Measurements on AgBiP2Se6 (R-3) find a highest zone-centre phonon of 462 cm⁻¹ (single crystal, Raman). AgBiP2Se6 (R-3, #148) was studied in r²SCAN+rVV10 (remark: without LO-TO splitting), where its highest phonon wavenumber at q = 0 (without LO–TO splitting) equals 454 cm-1.
ZnInAlSe4 (I-4, #82) (at a temperature of 300 K) was studied in r²SCAN+rVV10, where its Λ_median of heat-carrying phonons equals 93 nm, its median speed of heat-carrying phonons equals 2.1 km s⁻¹ and its median lifetime of the phonons responsible for heat conduction equals 41 ps.
ordered MgGe0.5Si0.5N2 (Pmn2_1, #31) was studied in DFT (r2SCAN) (remark: signs depend on the cell's orientation), where its electronic contribution to the Pockels coefficient r33 equals 0.14 pm/V, its electronic contribution to the Pockels coefficient r13 equals 0.11 pm/V, its electronic contribution to the Pockels coefficient r51 equals 0.11 pm/V, its electronic contribution to the Pockels coefficient r23 equals -0.30 pm/V and its electronic contribution to the Pockels coefficient r42 equals -0.28 pm/V.
Ca3InN3 (Cmcm, #63) was studied in DFT (r2SCAN), where its √⟨u²⟩ per Cartesian component for Ca at 298 K equals 0.083 angstrom, its √⟨u²⟩ per Cartesian component for In at 298 K equals 0.079 angstrom and its √⟨u²⟩ per Cartesian component for N at 298 K equals 0.089 angstrom.